First-principles data

GeSi5 (space group P3m1) by DFT-PBEsol => V/N 20.5 Å3/atom
La2Ni8AlGa (space group P-6m2) by DFT-r2SCAN => V/N 14.7 Å3/atom
NaLi₇O₄ (space group Cm, #8), -0.5% (010) biaxial strain by DFT-PBEsol => V/N 8.8 Å3/atom
Au (gold) (space group Im3̄m, #229) by DFT-PBE (remark: doubtful) => V/N 18.0 Å3/atom [observed: Au (Fm-3m): volume = 16.96 Å³/atom (diffraction)]
Bi₃Sb₅ (space group R3m, #160) by MACE-MPA-0 (machine-learned potential) => V/N 34.2 Å3/atom
W₃MoSe₈ (space group Pmm2, #25), -2% (010) biaxial strain by GFN1-xTB (tight binding) => V/N 18.4 Å3/atom
CoPtNi₂ (space group R3̄m, #166) by vdW-DF => V/N 13.0 Å3/atom
W₂SSe₃ (space group P3m1, #156) by vdW-DF-cx => V/N 19.8 Å3/atom
In₆PAs₄Sb (space group P3m1, #156), uniaxial strain ε = +1.2% along [0001] by DFT-PBE => V/N 30.3 Å3/atom
WMoSe₄ (space group P6̄m2, #187), uniaxial strain ε = -2.25% along [0001] by PBE+D3(BJ) => V/N 19.4 Å3/atom
K₂FeAlF₇ (space group Imma, #74) by PBE+U => V/N 14.5 Å3/atom
Ni₃AgIn₆ (space group P3m1, #156) by PET-MAD-S 1.6 (machine-learned potential) => V/N 18.6 Å3/atom